tetragonal LiBSe2 (space group I-42d) / LDA / volume: 16.9 Å³ per atom
tetragonal Hf2Ru (space group P4/mmm) / PET-OMAD-S (machine-learned potential) / volume: 18.1 Å³ per atom
Hf4ZnSn (space group P4/mmm), 1 + 1 superlattice / MACE-MPA-0 (machine-learned potential) / volume: 20.9 Å³ per atom
hexagonal YAgGe (space group P6_3/mmc) / HISS / volume: 21.3 Å³ per atom
orthorhombic AlGa (space group Amm2), (1,1) superlattice / WC / volume: 17.8 Å³ per atom
monoclinic Nb2Te2S (space group C2/m) / r2SCAN / volume: 22.8 Å³ per atom
AlN (aluminum nitride) / PBEsol / volume: 10.5 Å³ per atom [measured: volume 10.43 Å³/atom (diffraction)]
monoclinic Sb2As5P5 (space group Pm), (1,1) superlattice / PBEsol / volume: 20.8 Å³ per atom
rhombohedral Bi4TeSeS (space group R3m), (1,1) superlattice / GFN1-xTB (tight binding) / volume: 27.7 Å³ per atom
orthorhombic ZrNbVMn (space group Pmma), (2,2) superlattice / r2SCAN / volume: 16.1 Å³ per atom
Sc2SbS (space group R-3m) / HSE06 / volume: 21.1 Å³ per atom
hexagonal TiCu2 (space group P6/mmm) / r2SCAN / volume: 13.0 Å³ per atom
orthorhombic RuPt4Au (space group Amm2) / PET-OMat-S (machine-learned potential) / volume: 15.7 Å³ per atom
orthorhombic Cu4Ge2Se3S3 (space group Pmm2), (1,1) superlattice / PET-OMAD-S (machine-learned potential) / volume: 19.5 Å³ per atom
tetragonal AlAs (aluminum arsenide) (space group P4_2/mnm) / r²SCAN+D4 / volume: 23.7 Å³ per atom [measured: AlAs (F-43m): volume 22.67 Å³/atom (diffraction)]
orthorhombic SnPbO2 (space group Pmn2_1), (2,2) superlattice / rev-vdW-DF2 / volume: 19.1 Å³ per atom